First-principles data

YTe (P-6m2, No. 187) | PET-OMat-S (machine-learned potential) (remark: without LO-TO splitting) | highest phonon wavenumber at q = 0 (without LO–TO splitting): 170 cm^-1
AgMo3 (P4/mmm, No. 123) | EAM (force field) (remark: doubtful: it relaxed to a cell whose proportions differ from the given one's by over 8%; without LO-TO splitting) | highest phonon wavenumber at q = 0 (without LO–TO splitting): 213 cm^-1
rock-salt PbSe (Fm-3m) | DFT (PBE) (remark: without LO-TO splitting) | highest phonon wavenumber at q = 0 (without LO–TO splitting): 31 cm^-1 [experimental value: zone-centre TO phonon 44 cm⁻¹ (300 K)]
AlB2-type ScB2 | PET-OMAD-S (machine-learned potential) (remark: without LO-TO splitting) | highest phonon wavenumber at q = 0 (without LO–TO splitting): 767 cm^-1
RuCu2Al3 (P4/mmm) | DFT (PBEsol) (remark: without LO-TO splitting) | highest phonon wavenumber at q = 0 (without LO–TO splitting): 398 cm^-1
YGaN2 (P-4m2) | DFT (PBEsol) (remark: without LO-TO splitting) | highest phonon wavenumber at q = 0 (without LO–TO splitting): 602 cm^-1
rock-salt SrS | DFT (PBEsol) (remark: without LO-TO splitting) | highest phonon wavenumber at q = 0 (without LO–TO splitting): 185 cm^-1 [experimental value: zone-centre TO phonon 194 cm⁻¹ (NaCl type)]
TaTiMo (P3m1, No. 156) | PET-OMat-S (machine-learned potential) (remark: without LO-TO splitting) | highest phonon wavenumber at q = 0 (without LO–TO splitting): 206 cm^-1
calcite-type ZnCO3 | DFT (PBEsol) (remark: without LO-TO splitting) | highest phonon wavenumber at q = 0 (without LO–TO splitting): 1404 cm^-1 [experimental value: highest zone-centre phonon 1408 cm⁻¹ (powder, Raman)]
NiAs-type PtSb | DFT (PBEsol) (remark: without LO-TO splitting) | highest phonon wavenumber at q = 0 (without LO–TO splitting): 188 cm^-1
NiCuAl (P3m1) | PET-OMAD-S (machine-learned potential) (remark: without LO-TO splitting) | highest phonon wavenumber at q = 0 (without LO–TO splitting): 343 cm^-1
NbTa2CN2 (P-6m2, No. 187) | DFT (r2SCAN) (remark: without LO-TO splitting) | highest phonon wavenumber at q = 0 (without LO–TO splitting): 674 cm^-1